DFT results

We ran r2SCAN meta-GGA on tetragonal ZnPt12Pd3 (space group No. 123) and found that its logarithmic volume derivative of the magnetic moment is 8.29 and its bulk modulus is 245 GPa.
When monoclinic InAg3Sr2 (space group No. 8) is calculated with r2SCAN meta-GGA, the imaginary dielectric function ε2 (interband only) at 0.5 eV is 86, the imaginary dielectric function ε2 (interband only) at 0.75 eV is 62, the imaginary dielectric function ε2 (interband only) at 1 eV is 35, the imaginary dielectric function ε2 (interband only) at 1.25 eV is 24, the imaginary dielectric function ε2 (interband only) at 1.5 eV is 21 and the imaginary dielectric function ε2 (interband only) at 2 eV is 15.
When triclinic Pu4RbO12 (space group No. 2) is calculated with r2SCAN+U, the average volume of rubidium atoms by Bader partitioning is 20.9 Å^3, the average volume of plutonium atoms by Bader partitioning is 15.2 Å^3 and the average volume of oxygen atoms by Bader partitioning is 16.7 Å^3.
When orthorhombic Zn2Pt3Mg (space group No. 65) is calculated with r2SCAN meta-GGA, the platinum 5d occupation number per atom is 9.3, the EF-referenced center of mass of the occupied Pt 5d partial DOS is -3.32 eV, the zinc 3d occupation number per atom is 10 and the EF-referenced center of mass of the occupied Zn 3d partial DOS is -7.36 eV.
When tetragonal Ir4FeY2Ge3 (space group No. 115) is calculated with r2SCAN meta-GGA, the shear modulus μ is 54.7 GPa, the E-modulus is 149 GPa, the Poisson's coefficient ν is 0.36, the density is 11.6 g/cm^3, the bulk modulus is 175 GPa and the universal anisotropy index A^U is 0.17.
We ran r2SCAN+U+rVV10 on monoclinic MnHgRbCl5 (space group No. 15) and found that its average volume per atom is 28.6 Å³/atom.
When hexagonal Al12Pt7Y2 (space group No. 174) is calculated with r2SCAN meta-GGA, the first-neighbor distance r(Pt–Al) is 2.49 Å, the first-neighbor distance r(Y–Pt) is 3.12 Å and the first-neighbor distance r(Y–Al) is 3.21 Å.
We ran r2SCAN+rVV10 on Rb3LiSc2Cl9 (space group P-3m1) and found that its μ_0M_s is 0.030 T and its spin polarisation at the Fermi level is 100 %.
We ran r2SCAN meta-GGA on cubic AuPd4Y (space group No. 216) and found that its real part ε1 of the complex permittivity for 633 nm light is -4.2 and its imaginary relative permittivity (2nk) at 633 nm is 23.
We ran r2SCAN+rVV10 on rhombohedral Cr3Mn3Te8 (space group No. 166) and found that its PDOS(EF) of manganese 3d orbitals per eV per atom of Mn is 0.13, its PDOS(EF) of chromium 3d orbitals per eV per atom of Cr is 0.082, its PDOS(EF) of tellurium 5s orbitals per eV per atom of Te is 0.007 and its PDOS(EF) of tellurium 5p orbitals per eV per atom of Te is 0.26.
We ran r2SCAN meta-GGA on orthorhombic AlCo2Pr2 (space group No. 71) and found that its avg. spin mag. moment per Co (own + induced) is 1.18 Bohr magnetons.
When orthorhombic SrTl2LiBr5 (space group No. 36) is calculated with r2SCAN+rVV10, the conduction-band effective mass is 0.45 m_e.
When SrPt2In4 (space group Pnma) is calculated with r2SCAN meta-GGA, the (ρλ)_max (worst transport axis) is 46.1 ×10⁻¹⁶ Ω m².
We ran r2SCAN meta-GGA on hexagonal RhMnAs (space group No. 189) and found that its bulk modulus K is 147 GPa. In experiments on it, the bulk modulus is 117.2 GPa (high-pressure X-ray diffraction).
When monoclinic VTeI (space group No. 11) is calculated with r2SCAN+rVV10, the average volume per atom is 29.1 Å³/atom.
We ran r2SCAN meta-GGA on monoclinic Fe2ZrScGe2C (space group No. 8) and found that its theoretical band gap is 0.00 eV.